crystal	space group	system	functional	remark	result	expt.
IrSn4	P3121	(10-11) surface, ending in 4 Sn over Sn and, on the other side, ending in Sn over 2 Sn	r2SCAN meta-GGA	-	averaged surface energy E_surf 0.69 J/m²; mean direction-averaged surface stress (tensile positive) 1.5 N/m	-
BaMn2As2	I4/mmm	(103) surface, ending in Mn over As	r2SCAN meta-GGA	-	scalar surface stress ½ Tr f (positive if tensile) 0.6 N/m	-
FePd2	I4/mmm	(101) surface, ending in half a plane of Fe over Pd	r2SCAN meta-GGA	-	site-projected magnetic moment of the outermost Fe atoms 3.31 Bohr magnetons; site-projected magnetic moment of the outermost Pd atoms 0.34 Bohr magnetons	-
K2SnCl4·H2O	Pnma, #62	(001) face, terminated by 2 Cl over 2 K	r2SCAN meta-GGA	-	filled surface-state level above Ev 0.22 eV; scalar surface stress ½ Tr f (positive if tensile) -0.1 N/m	-
AlTa7N8	Fm-3m, #225	(311) face, terminated by 2 Ta (out of AlTa3) over N (out of 3 N) and N	r2SCAN meta-GGA	-	work function φ 3.88 eV	-
Ta6S	C2/c	(20-1) surface, ending in 2 Ta over 2 Ta and Ta	r2SCAN meta-GGA	-	work function φ 3.87 eV	-
LiTa3O8	C2/c, #15	F replacing O, on the 8f position with (x, y, z) = (0.15, 0.05, 0.06)	r²SCAN with HSE06 band edges	further charges may be stable	PL band width W(300 K) for hole capture by the 0 state 0.69 eV	-
TaNi3	P21/m	-	r2SCAN meta-GGA	-	V/N 12.0 Å³/atom	TaNi3 (Pmmn): volume = 12.34 Å³/atom (diffraction)
ferroelectric orthorhombic hafnium dioxide	-	H in an interstitial position next to Sr replacing Hf	HSE06 hybrid DFT	the host may rearrange around Sr_Hf–H_i(+2)	M_tot (q = +2) 1 Bohr magnetons	-
beryllium carbide	Fm-3m, #225	vanadium replacing Be	r²SCAN with HSE06 band edges	-	zero-phonon line energy E_ZPL for capture of an electron by the defect with charge +2 1.34 eV; Franck-Condon shift dFC for capture of an electron by a center of charge +2 0.47 eV; mean phonon energy Eph for capture of an electron by the +2 charge state 106 meV; lower bound on the electron–phonon coupling strength (Huang–Rhys S) for electron capture at defect charge +2 4.4; classical ΔEb for nonradiative electron capture at charge +2 0.41 eV; peak emission energy Eem for electron capture at charge +2 (if radiative) 0.87 eV	-
chromium antimony triselenide	Pnma, #62	(001) face, terminated by Se over Sb, from the bulk band edges	r²SCAN+rVV10	-	electron affinity χ 4.35 eV	-
NaCa2Si3O8(OH)	P-1	interstitial Si, in the growth that favours it most	r²SCAN with HSE06 band edges	-	E_f(q = -2, EF = E_VBM) 21.16 eV	-